First-principles data

crystal	symmetry	system	lab value	method	remark	result
1T-LiTiSe2	-	-	-	GGA-PBEsol	-	V/N 17.8 Å³ per atom
GaSb	-	two-dimensional structure	-	GGA-PBE	-	mean nearest-neighbour (NN) spacing 2.792 Å; thickness d from the bottommost to the topmost atom 3.599 Å; unit cell dimension a 4.269 Å; average Ga-site bond length (8 nearest neighbors) 2.905 Å
Fe6Co2PtNi3	Pm, No. 6	+2.4% biaxial strain in (001), no Poisson relaxation	-	GGA-PBE	-	mean nearest-neighbour (NN) spacing 2.530 Å; minimum first-shell coordination distance d_min of Fe 2.502 Å; maximum first-shell bond length around iron 2.720 Å
modified-fluorite RuO2	-	-	RuO2 (P42/mnm): volume = 10.45 Å³/atom (diffraction)	LDA	-	V/N 9.1 Å³ per atom
MgV2O6	C2/m	at 8 GPa	-	LDA	doubtful	conduction-band effective mass 3.01 m₀
Li2CrF6	P42/mnm	+0.5% uniaxial strain along [001]	-	GGA-PBEsol	-	mean lateral strain ε_lat -0.103 %
MoSTe	P-3m1, No. 164	-1.5% (0001) biaxial strain	-	GGA-PBE	doubtful: the gap is so narrow that the bands may be crossed or inverted	calculated minimum direct energy gap 1.273 eV
2H-WTe2	-	-	WTe2 (Pmn21): Young's modulus = 149.1 GPa (monolayer)	optB86b-vdW	-	Voigt–Reuss–Hill shear modulus 33.30 GPa; E_VRH 78.48 GPa; elastic tensor component C11 135.6 GPa; elastic tensor component C12 26.52 GPa; elastic tensor component C13 11.82 GPa
TaVN2	P-6, No. 174	-	-	LDA	doubtful: it includes the strain energy of another functional's geometry	ΔHf -1.41 eV atom⁻¹
orthorhombic MgGeN2	-	-0.75% (001) biaxial strain	MgGeN2 (Pna21): band gap = 4.28 eV (film, optical transmittance)	TPSS	-	calculated band gap 2.72 eV
VO2	I4/mmm, No. 139	+1% [001] uniaxial strain	unstrained VO2 (P21/c): volume = 9.79 Å³/atom (diffraction)	GGA-PBEsol	-	V/N 23.1 Å³ per atom
rhombohedral Cr2S3	-	-	band gap = 0.98 eV (powder, UV-Vis absorption)	HSE03	-	calculated band gap 1.14 eV
BaSrCuO3	Imm2, No. 44	-	-	GGA-PBE	doubtful: it includes the strain energy of another functional's geometry	ΔHf -1.95 eV atom⁻¹
V2ZrSnH2	Pmm2, No. 25	-	-	GGA-PBEsol	-	V/N 12.0 Å³ per atom
γ-VH2	-	-	density = 4.51 g/cm³, a = 4.24 Å (γ, fcc dihydride)	GGA-PBEsol	-	density ρ 4.875 g/cm³; mean nearest-neighbour (NN) spacing 1.803 Å; unit cell dimension a 4.163 Å; average V-site bond length (8 nearest neighbors) 1.803 Å
InAlAsSb	P3m1, No. 156	-	-	HSE	-	calculated minimum direct energy gap 0.473 eV
low quartz (SiO2)	-	+2.4% (0001) biaxial strain	-	PET-OMat-S (machine-learned potential)	-	strain energy 4.076 meV per atom; average of the two in-plane principal stresses (tension taken as positive) 1.971 GPa
Sc3InGa2N6	P3m1, No. 156	-3.6% biaxial strain in (0001), no Poisson relaxation	-	PET-OMat-S+D3(BJ) (machine-learned potential)	-	strain energy 48.98 meV per atom; average of the two in-plane principal stresses (tension taken as positive) -21.69 GPa
RuOCl2	-	two-dimensional structure, +2% in-plane biaxial strain	-	GGA-PBEsol	-	near-Fermi-level density of states (DOS, window half-width ≈ 0.2 eV) 0.288 states/eV per atom
Ba2LuNbO6	Fm-3m	-	-	CHGNet 0.3.0 (machine-learned potential)	-	V/N 15.1 Å³ per atom
SnSSe	-	two-dimensional structure	-	HSEsol	-	calculated minimum direct energy gap 1.264 eV
Li2TiWO6	P4/mmm, No. 123	-	-	LDA	-	calculated band gap 0.22 eV
SnGeSi4N8	Pm, No. 6	-	-	GFN1-xTB (tight binding)	-	vL (polycrystal) 7.384 km/s; shear sound speed (polycrystalline) 4.016 km/s; Debye temperature (elastic) 584.8 K
Mn3AlC	Pm-3m	-2.4% uniaxial strain along [110], other dimensions held	unstrained Mn3AlC (perovskite type, Pm-3m): ordered moment = 1.25 μB (for Mn)	GGA-PBE	-	near-Fermi-level density of states (DOS, window half-width ≈ 0.2 eV) 0.738 states/eV per atom; spin polarization ratio near the Fermi energy -40.93 %; maximum site-projected spin moment 1.322 Bohr magnetons; uniaxial normal stress (compression negative) -10.19 GPa
CoCuAl2	P2/m, No. 10	-	-	MACE-MPA-0 (machine-learned potential)	-	compression modulus 130 GPa
ZrHfGeN	R3m, No. 160	-1.5% [0001] uniaxial strain	-	GGA-PBEsol	-	unit cell dimension a 3.261 Å; c-axis lattice parameter 19.87 Å; density ρ 9.697 g/cm³; mean nearest-neighbour (NN) spacing 2.373 Å; minimum first-shell coordination distance d_min of N 2.205 Å; maximum first-shell bond length around nitrogen 2.274 Å
MgCd3Zn4O8	P3m1, No. 156	-0.5% [0001] uniaxial strain	-	GGA-PBE	-	V/N 14.0 Å³ per atom
ScPb2BiO6	Fm-3m	-	-	MACE-MPA-0 (machine-learned potential)	-	V/N 14.7 Å³ per atom
TaNbC	P-3m1	+0.75% biaxial strain in the (11-20) plane	-	r²SCAN	-	calculated band gap 0.00 eV
Fe4N	Pm-3m	+0.5% uniaxial strain along [001]	unstrained Fe4N (P-43m): volume = 10.89 Å³/atom (diffraction)	SevenNet-0 (machine-learned potential)	-	V/N 10.1 Å³ per atom
ordered AlSe0.75S0.25	P3m1, No. 156	-	-	PBE+D3(BJ)	-	lowest ω_opt(Γ) (< 0 if imaginary) 22.29 cm-1
Ta3CN2	Amm2	-1% biaxial strain in the (001) plane	-	GGA-PBE	-	near-Fermi-level density of states (DOS, window half-width ≈ 0.2 eV) 0.217 states/eV per atom; strain energy 4.542 meV per atom; average of the two in-plane principal stresses (tension taken as positive) -6.178 GPa